Benchmark for Pr2B5 (C2/c)

Volume. Calculations give 13.95 Å³/atom with DFT (r2SCAN). In the lab it is 13.57 Å³/atom (diffraction).